Computed values

W3NbS4Te4 (space group P3m1), +2.4% biaxial strain in the (0001) plane | PBE+D3(BJ) (remark: doubtful) | density of states within about 0.4 eV of the Fermi level: 0.241 states/eV per atom
rock-salt LiCl (space group Fm-3m), at 6 GPa | GW (G0W0 from PBE) | calculated band gap: 9.56 eV [lab value: LiCl (NaCl structure, Fm-3m) at ambient pressure: band gap = 9.4 eV]
EuIrGe₃ (space group I4mm) | DFT-PBEsol | formation energy: -0.67 eV/atom
Li₄AgBr₅ (space group I4/mmm), at 2 GPa | optB88-vdW | hole mass (harmonic mean over directions): 0.492 m_e
RuCoPtNi (space group P4mm) | DFT-PBEsol | lattice constant a: 2.625 Å | lattice constant c: 7.141 Å | density: 13.97 g/cm³ | mean distance to the nearest neighbour: 2.547 Å
matlockite-type BiOBr, -0.75% uniaxial strain parallel to [100] | r²SCAN+D3(BJ) (remark: doubtful) | hole mass (harmonic mean over directions): 1.000 m_e
SrPbO₃ (space group I4/mcm) | DFT (r2SCAN) | calculated band gap: 0.38 eV [lab value: SrPbO3 (Pnma): band gap = 1.76 eV (optical)]
HfZr₂SnO₈ (space group Pmm2) | PET-OMat-S (machine-learned potential) | lowest optical phonon at the zone centre (negative if imaginary): -65.34 cm⁻¹
La₂Ag₄ZnGa (space group R-3m) | PET-MAD-S 1.6 (machine-learned potential) (remark: without LO-TO splitting) | highest zone-center phonon: 146 cm-1
zinc-blende ZnO | GW (G0W0 from PBE) | calculated smallest direct gap: 1.657 eV [lab value: band gap = 3.27 eV (zinc blende)]
Cd₃Sn₅O₈ (space group P4mm) | r²SCAN+D3(BJ) | volume: 17.4 Å³/atom
Ca₅Fe₂Sb₆ (space group Pbam) | DFT-PBE | magnetic moment: 0.51 μB/atom
K₂SnCl₆ (space group P2₁/c) | HSEsol | calculated smallest direct gap: 4.193 eV
beta-NaS, +3% biaxial strain in (0001), no Poisson relaxation | DFT-PBE | energy relative to the unstrained cell: 9.189 meV/atom | mean in-plane stress, positive in tension: 2.020 GPa
HfTiV2O8 (space group C222) | DFT-PBEsol | lattice constant a: 5.349 Å | lattice constant b: 9.698 Å | lattice constant c: 5.355 Å | density: 5.454 g/cm³ | mean distance to the nearest neighbour: 1.917 Å | shortest distance from Hf to its first shell of neighbours: 2.014 Å
SrCaRu2O6 (space group I-42m) | DFT-PBEsol (remark: doubtful: it includes the strain energy of another functional's geometry) | formation energy: -1.99 eV/atom
Ba₂TiVS₆ (space group P-3m1) | PW91 (remark: doubtful) | density of states within about 0.2 eV of the Fermi level: 0.302 states/eV per atom
InB₇N₈ (space group Pmm2) | r²SCAN+rVV10 | density of states within about 0.4 eV of the Fermi level: 0.037 states/eV per atom
Ga₅AlAs₆ (space group P3m1), -1.6% uniaxial strain parallel to [1-100] | DFT-PBE | lattice constant a: 4.032 Å | lattice constant c: 19.99 Å | density: 4.817 g/cm³ | mean distance to the nearest neighbour: 2.478 Å | shortest distance from Al to its first shell of neighbours: 2.471 Å | longest distance from Al to its first shell of neighbours: 2.483 Å
ZrSnGeSi₃N₈ (space group R3m), -1.2% uniaxial strain parallel to [0001] | PBE0@PBE | calculated smallest direct gap: 2.982 eV
SnSi3CGe3 (space group Pm), +1% biaxial strain in the (001) plane | GFN1-xTB (tight binding) | density of states within about 0.2 eV of the Fermi level: 0.234 states/eV per atom | energy relative to the unstrained cell: 0.988 meV/atom | mean in-plane stress, positive in tension: 0.969 GPa
MgZn₇O₈ (space group C2/m), +1% biaxial strain in (001), no Poisson relaxation | rigid-ion Morse (force field) | energy relative to the unstrained cell: 2.465 meV/atom | mean in-plane stress, positive in tension: 4.196 GPa
TiTaC₂ (space group Pmmn), +2.4% [100] uniaxial strain, lateral dimensions fixed | MACE-MPA-0 (machine-learned potential) | energy relative to the unstrained cell: 10.67 meV/atom | uniaxial stress, positive in tension: 13.00 GPa
Nb5C6 (space group P63/mcm) | PET-OMat-S (machine-learned potential) | elastic constant C44: 116.9 GPa | Poisson's ratio (Hill average): 0.276 | longitudinal speed of sound in a polycrystal: 7.769 km/s | transverse speed of sound in a polycrystal: 4.322 km/s | elastic Debye temperature: 622.7 K